Simulation summary

aluminium (Al) by HSE06+D3 → volume per atom 15 A^3/atom; vs experimental value: volume 16.41 Å³/atom (diffraction)
kagome Fe3Sn2 by HSE06+D3 → volume per atom 16 A^3/atom
Y5Pb3 (P63/mcm) by HSE06 hybrid DFT → volume per atom 29 A^3/atom
CsTa3O6(SeO3)2 (P-3m1) by BEEF-vdW → volume per atom 17 A^3/atom; vs experimental value: volume 15.47 Å³/atom (293 K, diffraction)
matlockite-type strontium chloride fluoride by HSE06 hybrid DFT → volume per atom 20 A^3/atom; vs experimental value: volume 19.74 Å³/atom (diffraction)
L12 TmPt3 by BLYP → volume per atom 18 A^3/atom; vs experimental value: volume 16.48 Å³/atom (diffraction)
RbAuI3 (C2/m) by DFT (PBE) → volume per atom 45 A^3/atom; vs experimental value: volume 40.85 Å³/atom (295 K, diffraction)
zirconium(III) iodide (ZrI3) (Pmmn) by PBE0 → volume per atom 47 A^3/atom; vs experimental value: ZrI3 (P63/mcm): volume 37.78 Å³/atom (diffraction)